{"formula": "SrCaAu2Bi2", "sg": "No. 156", "case": "1 + 1 superlattice", "xc": "PBEsol", "energy of formation [eV per atom]": -0.73}
{"formula": "Au2In3", "sg": "No. 164", "xc": "v2-sregTM", "computed band gap [eV]": 0.00}
{"formula": "Pb3SnO", "sg": "Pm-3m", "xc": "r2SCAN", "density of states within about 0.4 eV of the Fermi level [states/eV per atom]": 0.288}
{"formula": "Li2Lu2Pd2SiGe", "sg": "No. 160", "case": "1 + 1 superlattice", "xc": "TPSS", "remark": "doubtful: it includes the strain energy of another functional's geometry", "energy of formation [eV per atom]": -0.75}
{"formula": "Hf2Ru", "sg": "No. 123", "xc": "r2SCAN", "volume [Å³ per atom]": 18.5}
{"formula": "Fe2CoNi4W", "sg": "No. 123", "case": "1 + 1 superlattice", "xc": "PBEsol", "density of states within about 0.4 eV of the Fermi level [states/eV per atom]": 0.941, "spin polarisation near the Fermi level [%]": -47.97, "largest spin moment on one atom [μB]": 2.599}
{"formula": "SrMg2Ge2", "sg": "No. 139", "xc": "PET-OMat-S (machine-learned potential)", "elastic constant C44 [GPa]": 30.07, "highest zone-centre vibration of the computed cell [cm⁻¹]": 259.2, "Poisson's ratio (Hill average)": 0.233, "longitudinal speed of sound in a polycrystal [km/s]": 4.550, "transverse speed of sound in a polycrystal [km/s]": 2.684, "elastic Debye temperature [K]": 307.9}
{"formula": "MnNi4Cu3", "sg": "No. 123", "xc": "mBEEF", "net moment [μB per atom]": 0.67}
{"formula": "AgAu", "sg": "No. 221", "case": "1 + 1 superlattice", "xc": "rSCAN", "computed band gap [eV]": 0.00}
{"formula": "Hf4Cr2ZnCd", "sg": "Pmmm", "case": "1 + 1 superlattice", "xc": "HSE06", "energy of formation [eV per atom]": 0.21}
{"formula": "LaAsTe", "sg": "No. 62", "xc": "PBEsol", "volume [Å³ per atom]": 27.7, "experiment": "volume = 28.05 Å³/atom (153 K, diffraction)"}
{"formula": "Sb3Te2", "sg": "No. 166", "xc": "PET-OMat-S (machine-learned potential)", "remark": "doubtful: it relaxed to a cell whose proportions differ from the given one's by over 8%", "shear modulus (Hill average) [GPa]": 11.63, "Young's modulus (Hill average) [GPa]": 31.63, "elastic constant C11 [GPa]": 60.11, "elastic constant C12 [GPa]": 24.44, "elastic constant C13 [GPa]": 29.35, "elastic constant C33 [GPa]": 52.34}